Computed values

Formula & Space group & Case & measured & Functional & Remark & Result \\
\hline
trigonal RbScGeBr6 & P312 & - & - & PBEsol & doubtful: two programs disagree under PBEsol & hole mass (harmonic mean over directions) 5.485 m_e \\
orthorhombic YGaTe2 & Amm2 & - & - & PBEsol & without LO-TO splitting & highest zone-center phonon 202 cm-1 \\
cubic TaPtGa & F-43m & +2% uniaxial deformation along [110] & - & r2SCAN & - & density 13.46 g/cm³; mean distance to the nearest neighbour 2.603 Å; shortest distance from Pt to its first shell of neighbours 2.603 Å; longest distance from Pt to its first shell of neighbours 2.625 Å; mean transverse strain -0.591 % \\
tetragonal gallium niobate (GaNbO4) & I-4m2 & - & - & MS2 & doubtful: it includes the strain energy of another functional's geometry & formation energy -2.3 eV/atom \\
tetragonal Cs3RbCa4As2Sb2 & I4mm & - & - & vdW-DF2 & - & energy of mixing from Cs2Ca2AsSb and Rb2Ca2AsSb in the P4mm structure 2.047 meV/atom \\
monoclinic Cd7Se2Te5 & C2/m & - & - & PBEsol & - & density 7.312 g/cm³; mean distance to the nearest neighbour 2.867 Å; lattice constant a 13.94 Å; lattice constant b 4.131 Å; lattice constant c 12.54 Å; β of the conventional cell 95.46 ° \\
orthorhombic Zn3TeS2 & I212121 & biaxial ε_∥ = +3%, (001) plane & - & r2SCAN & without LO-TO splitting & highest zone-center phonon 304 cm-1 \\
TiAuB & Cmcm & - & - & PBEsol & - & lowest optical phonon at the zone centre (negative if imaginary) 107.3 cm⁻¹ \\
tetragonal SrAuIn2Ge & I4mm & +0.5% uniaxial deformation along [110] & - & r2SCAN & - & lowest optical phonon at the zone centre (negative if imaginary) 51.85 cm⁻¹ \\
AlNbO4 & F-43m & - & - & PBEsol & - & lowest optical phonon at the zone centre (negative if imaginary) 49.63 cm⁻¹; mean electronic relative permittivity 2.314; long-wavelength refractive index (mean over directions) 1.521; birefringence (extraordinary less ordinary index) 0.000 \\
monoclinic NbW4Mo & C2/m & - & - & MACE-MPA-0 (machine-learned potential) & - & bulk modulus 336 GPa \\
BaGa2H2 & P-3m1 & - & - & r2SCAN & - & density of states within about 0.2 eV of the Fermi level 0.042 states/eV per atom \\
tetragonal HfZr3Hg2 & P4mm & - & - & PET-OMAD-S (machine-learned potential) & - & volume 21 Å³/atom \\
hexagonal SrAuBi & P63/mmc & - & - & LDA & without LO-TO splitting & highest zone-center phonon 136 cm-1 \\
tetragonal CaRhSi & P4/nmm & - & - & GAM & - & volume 20 Å³/atom \\
V5Fe3 & Cmmm & - & - & r2SCAN & doubtful & magnetic moment 0.2 μB/atom \\
orthorhombic Ba2TiPbO6 & Amm2 & - & - & PBEsol & - & formation energy -2.5 eV/atom \\
trigonal In3Al3Sb2As4 & P3m1 & biaxial ε_∥ = -3%, (11-20) plane & - & HSE06 & - & computed band gap 0.9 eV \\
rhombohedral SnGeSi3 & R3m & - & - & PBEsol & - & formation energy 0.1 eV/atom \\
hexagonal Al2InP3 & P6322 & biaxial ε_∥ = -1.2%, (10-10) plane & - & LDA & - & density of states within about 0.4 eV of the Fermi level 0.304 states/eV per atom \\
chalcopyrite silver aluminium selenide & - & - & volume = 23.83 Å³/atom (diffraction) & r2SCAN & - & volume 25 Å³/atom \\
zinc-blende SiGe & F-43m & +3.6% uniaxial strain along [001], other dimensions held & - & PBEsol & - & energy relative to the unstrained cell 11.61 meV/atom; uniaxial stress, positive in tension 4.766 GPa \\
ZrTa3Si4Te4 & I4mm & +2.4% biaxial strain in the (001) plane, other dimensions held & - & r2SCAN+D3(BJ) & without LO-TO splitting & highest zone-center phonon 391 cm-1 \\
triclinic Cu2InGaSe3S & P1 & - & - & HISS & - & lowest optical phonon at the zone centre (negative if imaginary) 66.10 cm⁻¹ \\